Computed values

PET-OMAD-S (machine-learned potential) run on Mg4InSe5 in I4/mmm finished: ΔHf = -1.08 eV/atom
r2SCAN run on ordered Ba3Sn0.5Si0.5O in P4/mmm, #123 finished: ΔHf = -1.51 eV/atom
LDA run on InGaN2 in P3m1 finished: ΔHf = -0.39 eV/atom
MS0 run on BaPtIrSi2 in I-4m2 finished: ΔHf = -0.69 eV/atom
SevenNet-l3i5 (machine-learned potential) run on Ca2Ag3Ga in R-3m, #166 finished: ΔHf = -0.34 eV/atom
SevenNet-l3i5 (machine-learned potential) run on Lu6O3N2 in C2/m, #12 finished: ΔHf = -2.30 eV/atom
PBEsol run on Y3PtZn2 in P-3m1, #164 finished: ΔHf = -0.65 eV/atom
r2SCAN+rVV10 run on NaLiZnS2 in P3m1 finished: ΔHf = -1.30 eV/atom
SCAN run on HfZr2PtTe8 in P2/m, #10 (remark: doubtful: it includes the strain energy of another functional's geometry) finished: ΔHf = -0.78 eV/atom
r2SCAN run on CuAg2In2 in P-3m1 finished: ΔHf = 0.03 eV/atom
PET-MAD-S 1.6 (machine-learned potential) run on ordered Hf0.5Ti0.5Zn2Al3 in I-42m, #121 finished: ΔHf = -0.14 eV/atom
r2SCAN+SOC run on ordered HfSe0.5Te0.25S1.25 in Cm, #8 (remark: doubtful: it includes the strain energy of another functional's geometry) finished: ΔHf = -1.64 eV/atom
HSE06 run on BaAl2Sn2O8 in P-3 (remark: doubtful: it includes the strain energy of another functional's geometry) finished: ΔHf = -2.40 eV/atom
SevenNet-0+D3(BJ) (machine-learned potential) run on C5H13Cl3N2Mn in P2_1, #4 finished: ΔHf = -0.45 eV/atom
SCAN run on full-Heusler FeCo2Ga (remark: doubtful: it includes the strain energy of another functional's geometry) finished: ΔHf = -0.32 eV/atom; vs experimental value: formation enthalpy -103 kJ/mol, or -0.267 eV per atom (give or take 0.027, at 298 K, by direct synthesis calorimetry)
r2SCAN run on In4Sb3PS4 in Cm, #8 (remark: doubtful: it includes the strain energy of another functional's geometry) finished: ΔHf = -0.41 eV/atom
BLYP run on Au6In2SnSb in P-6m2 (remark: doubtful: it includes the strain energy of another functional's geometry) finished: ΔHf = 0.11 eV/atom
PBEsol run on CrTa4NbGe6 in P2/m, #10 finished: ΔHf = 0.07 eV/atom
RPA@r2SCAN run on Ti4AlC2N3 in R3m finished: ΔHf = -1.33 eV/atom
PBEsol run on Mg2PbZnTe4 in Pm, #6 finished: ΔHf = -0.50 eV/atom
r2SCAN run on Li2SiWO6 in R-3, #148, R-3 site ordering, fraction of unlike pairs = 0% finished: ΔHf = -2.29 eV/atom
PBEsol run on tin monosulfide (SnS) in P6_3mc, #186 finished: ΔHf = -0.30 eV/atom; vs experimental value: SnS (Pnma): formation enthalpy -100 kJ/mol
r2SCAN run on Ag3NbSeTe3 in Ima2, #46 finished: ΔHf = -0.36 eV/atom
PET-OMat-S (machine-learned potential) run on Hf4AuC2As in P-6m2 finished: ΔHf = -0.88 eV/atom
PBEsol run on CoNi12Au3 in P4/mmm finished: ΔHf = 0.07 eV/atom
HSE06 run on LaRu12B6 in R-3m, #166 finished: ΔHf = -0.31 eV/atom
r2SCAN run on Co7GeSi6 in P4/mmm, #123 (remark: doubtful: it includes the strain energy of another functional's geometry) finished: ΔHf = -0.29 eV/atom
vdW-DF2 run on cobalt distannide (CoSn2) in Fddd, #70 (remark: doubtful: it includes the strain energy of another functional's geometry) finished: ΔHf = 0.37 eV/atom
WC run on Mg2CdHgTe4 in I-4 (remark: doubtful: it includes the strain energy of another functional's geometry) finished: ΔHf = -0.54 eV/atom
rVV10 run on Au2ClF3 in C2, #5 finished: ΔHf = -0.79 eV/atom
PBEsol run on BaCo2F6 in P-31m, #162 finished: ΔHf = -2.35 eV/atom
LDA run on TiSnSSe3 in Cm, #8 (remark: doubtful: it includes the strain energy of another functional's geometry) finished: ΔHf = -0.77 eV/atom